Calculated properties

DFT (PBEsol) gives Hf₈Al₂C₃N₃ (P3̄m1, no. 164) a mean atomic volume of 14 Å³ per atom.
SevenNet-0 (machine-learned potential) gives ZnSn₃Te₄ (zinc tin telluride) (Pm3̄m, no. 221) a mean atomic volume of 30 Å³ per atom.
DFT (PBE) gives Tb₄Fe₃B₆ (terbium iron boride) (C2/m, no. 12) a mean atomic volume of 14 Å³ per atom.
DFT (r2SCAN) gives Cu2ZnSnS3Se (P1) (P1 order with 50% unlike pairs) a mean atomic volume of 21 Å³ per atom.
rigid-ion Morse (force field) predicts that ordered Ge₀.₂₅Si₀.₇₅O₂ (Pmm2, no. 25) has a mean atomic volume of 9 Å³ per atom.
PET-OMat-S (machine-learned potential) predicts that CdHg4ZnTe6 (Cm) has a mean atomic volume of 36 Å³ per atom.
DFT (PBEsol) gives CrAl₃O₆ (chromium aluminum oxide) (R3, no. 146) a mean atomic volume of 9 Å³ per atom.
DFT (PBE) predicts that Ti4CoNi3Si4 (Pm) has a mean atomic volume of 13 Å³ per atom.
PET-OMat-S (machine-learned potential) predicts that TiPt₂NiSi₄ (titanium platinum nickel silicide) (Pm, no. 6) (ε_biax = -1% in the (010) plane) has a mean atomic volume of 15 Å³ per atom.
PET-OMAD-S (machine-learned potential) gives Ag₂Te (silver telluride) (I4/mmm, no. 139) a mean atomic volume of 24 Å³ per atom. Experimentally, Ag2Te (P21/c) has a volume of 22.61 Å³/atom (diffraction).
DFT (PBEsol) predicts that NbO₂ (niobium oxide) (I4₁/a, no. 88) has a mean atomic volume of 12 Å³ per atom.
DFT (PBEsol) predicts that PtCu3 (R-3m) has a mean atomic volume of 13 Å³ per atom.